DFT results

## MgSn2S2Se [Immm]
HSE06 hybrid DFT results
volume: 23.3 Å³/atom

## Fr2Mn2BrCl5 [Amm2], +1.6% uniaxial strain along [100]
DFT (PBEsol) results
remark: not the ground state
volume: 29.5 Å³/atom

## half-Heusler LiAlSi
AM05 results
volume: 17.3 Å³/atom
experimental value: volume = 17.38 Å³/atom (diffraction)

## BaAs2Bi [C2/m]
r2SCAN meta-GGA results
volume: 31.9 Å³/atom

## Si4C3Ge [P-43m], -3% biaxial strain in the (001) plane
MACE-MPA-0 (machine-learned potential) results
volume: 12.5 Å³/atom

## Pd3Cu5 [Cmmm], +2.4% uniaxial strain along [001]
SevenNet-0 (machine-learned potential) results
remark: doubtful: it relaxed to a cell whose proportions differ from the given one's by over 8%
volume: 13.4 Å³/atom

## Ti3Ru [Immm]
DFT (PBEsol) results
volume: 15.2 Å³/atom

## RbRaF6 [Pm-3], -2% uniaxial strain along [001]
r2SCAN+SOC results
volume: 17.3 Å³/atom

## Hg5S3SeTe [R3m]
DFT (PBEsol) results
volume: 27.7 Å³/atom

## V2AlC [R-3m]
PET-OMat-S (machine-learned potential) results
volume: 12.2 Å³/atom

## BaCaO2 [P4/mmm]
r2SCAN meta-GGA results
volume: 18.1 Å³/atom

## Sn3GeSe4 [Cm]
DFT-LDA results
volume: 29.1 Å³/atom

## Sn2SSeTe2 [C2]
DFT (PBEsol) results
volume: 31.2 Å³/atom

## TiNi2 [Fd-3m]
PET-OMat-S (machine-learned potential) results
volume: 12.5 Å³/atom

## MoPd4 [I4/m]
r2SCAN-L results
volume: 15.1 Å³/atom

## TaNbWMo [F-43m]
DFT (PBEsol) results
volume: 16.4 Å³/atom

## Cd2MnSe3 [P63mc]
SOGGA results
remark: not the ground state
volume: 26.7 Å³/atom

## Mg6TiO8 [Fm-3m], -0.75% uniaxial strain along [001]
DFT-LDA results
volume: 9.6 Å³/atom

## BaSrMgP2 [Cm]
PET-MAD-S 1.6+D3(BJ) (machine-learned potential) results
volume: 28.3 Å³/atom

## CuAu-ordered CuInS2 [P-4m2], -1.5% biaxial strain in the (110) plane
DFT (PBEsol) results
volume: 20.6 Å³/atom
experimental value: unstrained CuInS2 (I-42d): volume = 21.22 Å³/atom (diffraction)

## Ga3Al2PAs4 [R3m], -1.6% uniaxial strain along [11-20]
PET-OMat-S+D3(BJ) (machine-learned potential) results
volume: 22.1 Å³/atom

## InAl3N2P2 [P3m1]
HSE06 hybrid DFT results
volume: 16.1 Å³/atom

## Hf2TiCN2 [I4/mmm]
r2SCAN meta-GGA results
volume: 11.3 Å³/atom

## Ca2SnTe3 [C2/m]
optPBE-vdW results
volume: 33.4 Å³/atom